- monoclinic SiMnSe4 (No. 12): optPBE-vdW volume 22.3 Å³/atom
- stolzite (PbWO4), +0.5% uniaxial strain parallel to [001]: r2SCAN volume 15.1 Å³/atom; vs experiment: unstrained PbWO4 (I41/a): volume 14.87 Å³/atom (1 K, diffraction)
- NaCl-type GaTe: MACE-MPA-0 (machine-learned potential) volume 26.0 Å³/atom; vs experiment: GaTe (C2/m): volume 29.94 Å³/atom (diffraction)
- orthorhombic Cr2B3 (No. 63): SevenNet-l3i5 (machine-learned potential) volume 7.9 Å³/atom; vs experiment: volume 8.10 Å³/atom (diffraction)